Simulation summary

Crystal; Space group; Case; Functional; Result; lab value
Cu2Co; P-3m1; -; DFT (PBE); volume 11.6 Å³/atom; -
Mn6SmSi6; P6/mmm; -; DFT (PBE); "lattice constant a 5.063 Å; lattice constant c 7.906 Å"; -
brucite-type H2CoO2; -; (0001)-plane biaxial strain: -1.5%, cell clamped out of plane; r2SCAN+rVV10; net moment 0.60 μB/atom; -
rhombohedral elemental bismuth; -; uniaxially strained by +3% along [1-100], zero transverse strain; AM05; "energy relative to the unstrained cell 6.872 meV/atom; uniaxial stress, positive in tension 2.040 GPa"; -
Ni (nickel); -; -; DFT (LDA); "elastic constant C12 207.4 GPa; elastic constant C44 154.4 GPa; largest spin moment on one atom 0.548 μB; Poisson's ratio (Hill average) 0.309; longitudinal speed of sound in a polycrystal 6.410 km/s; transverse speed of sound in a polycrystal 3.369 km/s"; C12 147 GPa (single crystal, bulk value, ultrasonic), C44 124.7 GPa (fcc), ordered moment 0.6 μB (for Ni, reduced to saturation at 0 K), Poisson's ratio 0.31 (fcc, 298 K), longitudinal speed of sound 5.6 km/s (isotropic), transverse speed of sound 2.96 km/s (polycrystal, 293 K)
SiO2; P6222; -; DFT (PBE); energy relative to the P213 structure 7.68 meV/atom; -
In3CuNi; P3m1; -1.5% strain applied along the [1-100] axis; PET-OMat-S (machine-learned potential); volume 18.8 Å³/atom; -
cubic Laves phase Ir2Sr; -; -; RPBE; lowest optical phonon at the zone centre (negative if imaginary) -58.71 cm⁻¹; -
WMoCdBaO8; I-4; -; hybrid DFT (HSE06); calculated band gap 4.18 eV; -
B2NP; P3m1; -; DFT (PBE); energy of formation -0.25 eV/atom; -
NiB2O4F; P32; -; PBE+U; energy of formation -2.21 eV/atom; -
WGeSi2O8; C2/m; -; DFT (PBEsol); "density 6.623 g/cm³; mean distance to the nearest neighbour 1.825 Å; lattice constant a 8.719 Å; lattice constant b 5.817 Å; lattice constant c 4.358 Å; β of the conventional cell 91.53 °"; -